We ran HSE06 on α-ZnP2 [P4_32_12] and found that its average volume per atom is 20.0 Å³ per atom. In experiments on ZnP2 (P43212), the volume is 19.82 Å³/atom (diffraction). When Ag3Te2S [Cmcm] is calculated with r²SCAN+rVV10, the average volume per atom is 26.4 Å³ per atom. We ran r²SCAN on CaCr4C4 [I4/m] and found that its average volume per atom is 10.8 Å³ per atom. When TlMgPO4·6H2O [Pmn2_1] is calculated with r²SCAN+rVV10, the average volume per atom is 9.2 Å³ per atom. When RbSO2F [P2_1/m] is calculated with rev-vdW-DF2, the average volume per atom is 19.1 Å³ per atom. When it is measured, the volume is 19.46 Å³/atom (diffraction). We ran r²SCAN+U on LiV(PO4)F [P-1] and found that its average volume per atom is 10.9 Å³ per atom. When TiFeCo2 [Fm-3m] is calculated with r²SCAN, the average volume per atom is 12.3 Å³ per atom. We ran r²SCAN+rVV10 on NaCa2PrF8 [I4/mmm] and found that its average volume per atom is 13.7 Å³ per atom. We ran r²SCAN+U on Ca2CuO3 [Immm] and found that its average volume per atom is 12.4 Å³ per atom. In the lab, it shows a volume of 12.56 Å³/atom (diffraction). We ran r²SCAN on AuHg [P6_3/mmc] and found that its average volume per atom is 23.0 Å³ per atom. We ran r²SCAN on chalcopyrite AgGaSe2 and found that its average volume per atom is 24.9 Å³ per atom. In experiments on it, the volume is 24.26 Å³/atom (diffraction). We ran r²SCAN+U on YWO4 [Cmmm] and found that its average volume per atom is 13.1 Å³ per atom.